Calculated properties

Task: estimate the DFT (PBE) result for Zr$_3$N$_4$ (zirconium(IV) nitride) (No. 11).
Answer: volume 16.4 Å³/atom
Measurements on Zr3N4 (I-43d) find a volume of 10.94 Å³/atom (diffraction).